## BeZn3SeTe3 in Cm
DFT-HSE06 results
calculated widest gap near the Fermi level: 1.978 eV
calculated gap between filled and empty levels: 1.978 eV

## Ti2Mo3Si3 in C2/c, Mn substituting for Ti, 1 in 8
PET-OMat-S (machine-learned potential) results
substitution energy: 1.0 eV

## Ta2PdS6 in C2/m
r²SCAN+D3(BJ) results
lattice constant a: 11.84 Å
lattice constant b: 3.276 Å
lattice constant c: 9.963 Å
β of the conventional cell: 115.5 °
measured: a = 11.787, b = 3.272, c = 9.971 Å (diffraction, on the paper's own axes)

## Mg$_3$Cd$_5$S$_6$Se$_2$ in Cm, neutral S vacancy (site 6 of 6), 32-site supercell, all Δμ = 0 relative to the elemental phases
DFT-r2SCAN results
formation energy: 3.7 eV

## In5AlSb6 in P-4m2, Bi substituting for Sb (site 2 of 3), 1 in 24
B3PW91 results
calculated widest gap near the Fermi level: 0.581 eV
calculated gap between filled and empty levels: 0.581 eV

## Ni$_2$ZrGe$_2$ in I4/mmm, (100) slab, film thickness 3.8 Å
DFT-HSE06 results
density of states within about 0.2 eV of the Fermi level: 0.435 states/eV per atom

## LaAlWO$_6$ in P312, (11$\bar{2}$0) slab, film thickness 5.1 Å
DFT-HSE06 results
calculated band gap: 4.5 eV

## YbFe$_2$ in P6$_3$/mmc, (10$\bar{1}$0) slab, film thickness 8.6 Å
PET-OMat-S (machine-learned potential) results
surface energy: 1.3 J/m²

## Ga$_3$AlPSb$_3$, (11$\bar{2}$0) surface slab, approximately 8 Å thick, indexed in the unit cell of the ordered structure
DFT-PBEsol results
electron affinity: 4.0 eV

## HfZrTi$_2$N$_4$ in R$\bar{3}$m, N-site O (next to 3 Hf and 3 Ti), x_O = 25%
optB88-vdW results
density of states within about 0.4 eV of the Fermi level: 0.418 states/eV per atom

## HfIrCu4 in F-43m, Co substituting for Ir, 1 in 4
MACE-MPA-0 (machine-learned potential) results
substitution energy: 1.3 eV

## CoNi3Cu2 in P3m1, (11-20) surface, 6.2 Å film
r²SCAN+rVV10 results
calculated band gap: 0.0 eV

## CoRh$_2$Se$_3$S in R$\bar{3}$m
SevenNet-0 (machine-learned potential) results
volume: 18 Å³ per atom

## Co$_{14}$AgRh in Cm
MACE-MPA-0 (machine-learned potential) results
shear modulus (Hill average): 81.53 GPa
Young's modulus (Hill average): 213.4 GPa
highest zone-centre vibration of the computed cell: 310.2 cm⁻¹
energy of mixing from Co7Rh and Co7Ag in the Imm2 structure: 11.23 meV/atom
Poisson's ratio (Hill average): 0.309
longitudinal speed of sound in a polycrystal: 5.647 km/s

## VPO5 in P4/nmm, sheet, 2 layers
PET-OMAD-S+D3(BJ) (machine-learned potential) results
cleavage energy: 0.5 J/m²

## Mg2SiO4 in Cmc21, Nb substituting for Si, 1 in 6
DFT-PBEsol results
net spin moment of the cell: 1 μB
largest spin moment on one atom: 0.430 μB

## TiMnCoGe in F$\bar{4}$3m, (110) slab, film thickness 4.1 Å
DFT-PBEsol results
largest spin moment on one atom: 2.041 μB

## Y$_3$Sn$_7$ in Cmmm, neutral Sn vacancy (site 1 of 4), supercell of 30 atoms
DFT (LDA) results
density of states within about 0.4 eV of the Fermi level: 0.404 states/eV per atom

## CdIn$_2$S$_2$Se$_2$ in C2, In-site Pb (site 1 of 2), substituted fraction x = 1/10
HISS results
remark: doubtful
calculated widest gap near the Fermi level: 0.814 eV
measured: undoped CdIn2S2Se2 (phase not stated): band gap 1.95 eV (298 K)

## IrO2 in Pa-3, P substituting for O, 1 in 16
r²SCAN+rVV10 results
density of states within about 0.4 eV of the Fermi level: 0.586 states/eV per atom

## Pd$_6$AgZn$_2$ in Fmmm, (001) slab, film thickness 12.0 Å
DFT-r2SCAN results
surface energy: 1.6 J/m²

## CuIn$_2$AsTe$_2$ in I$\bar{4}$m2, (100) slab, film thickness 8.7 Å
PET-OMat-S (machine-learned potential) results
surface energy: 0.4 J/m²

## Pb$_5$CdS$_6$ in P$\bar{3}$m1
HISS+SOC results
calculated band gap: 0.7 eV

## ZrNiSi in P6$_3$mc
SevenNet-l3i5 (machine-learned potential) results
remark: doubtful: it relaxed to a cell whose proportions differ from the given one's by over 8%; without LO-TO splitting
highest zone-center phonon frequency: 390 cm⁻¹

## cooperite (PtS), Pt-site Ag, substituted fraction x = 1/16
WC results
remark: doubtful
net spin moment of the cell: 0.030 μB
largest spin moment on one atom: 0.006 μB

## Ni$_3$C in P6$_3$22, (11$\bar{2}$0) slab, film thickness 6.8 Å
DFT-HSE06 results
work function: 4.6 eV

## layered perovskite Sr$_2$VO$_4$, vanadium-site Sb, substituted fraction x = 1/5
PBEsol+DMFT results
largest lasting moment of a d shell in the paramagnet: 1.069 μB
largest instantaneous moment of a d shell: 1.677 μB

## Ga$_3$Al$_2$N$_2$As$_3$ in R3m, (11$\bar{2}$0) slab, film thickness 7.3 Å
DFT-HSE06 results
calculated smallest direct gap: 1.881 eV

## LaCu$_3$P$_2$ in C2/m, (100) slab, film thickness 13.2 Å
DFT-PBEsol results
mean distance to the nearest neighbour: 2.419 Å
distance between the film's outermost nuclei: 11.52 Å
shortest distance between two atoms: 2.240 Å

## Mg$_5$Rh$_4$Ga$_2$ in P$\bar{1}$, (001) slab, film thickness 22.4 Å
optB86b-vdW results
work function: 4.5 eV

## TiTaNb in I4mm
DFT-r2SCAN results
lattice constant a: 3.312 Å
lattice constant c: 9.690 Å
density: 10.05 g/cm³
mean distance to the nearest neighbour: 2.815 Å
shortest distance between two atoms: 2.796 Å

## Zn$_3$SeTe$_2$ in Cc, (010) slab, film thickness 12.6 Å
HISS+SOC results
ionization potential: 5.9 eV